| formula | symmetry | measured | functional | volume [Å³ per atom] |
|---|---|---|---|---|
| magnesium metaniobate | P42/mnm | MgNb2O6 (Pbcn): volume = 11.31 Å³/atom (diffraction) | MACE-MPA-0 (machine-learned potential) | 12 |
| HfSiC2 | Pm | - | DFT-PBE | 12 |